Hf2VRh in P4/mmm
functional: CHGNet 0.3.0 (machine-learned potential)
mean atomic volume: 17.6 Å³/atom

Ag2F in P-3m1
functional: PBE+D4
mean atomic volume: 15.0 Å³/atom
lab value: volume 14.56 Å³/atom (diffraction)

KLaMg2O4 in P4/mmm
functional: MACE-MPA-0 (machine-learned potential)
mean atomic volume: 15.4 Å³/atom

In3Al3Sb2PAs3 in P31m
functional: DFT-PBE
mean atomic volume: 28.0 Å³/atom

antimony telluride (Sb2Te3) in R-3m
functional: PBE+D3(BJ)
mean atomic volume: 31.4 Å³/atom
lab value: volume 31.24 Å³/atom (diffraction)

hexagonal WSi2 in P6422
functional: PET-OMat-S (machine-learned potential)
mean atomic volume: 13.6 Å³/atom
lab value: WSi2 (I4/mmm): volume 13.48 Å³/atom (diffraction)

ordered Hf0.5Zr0.5Cl4 in P2
functional: PET-OMat-S+D3(BJ) (machine-learned potential)
mean atomic volume: 27.5 Å³/atom

MgCd5O6 in C2
functional: SevenNet-0+D3(BJ) (machine-learned potential)
mean atomic volume: 15.8 Å³/atom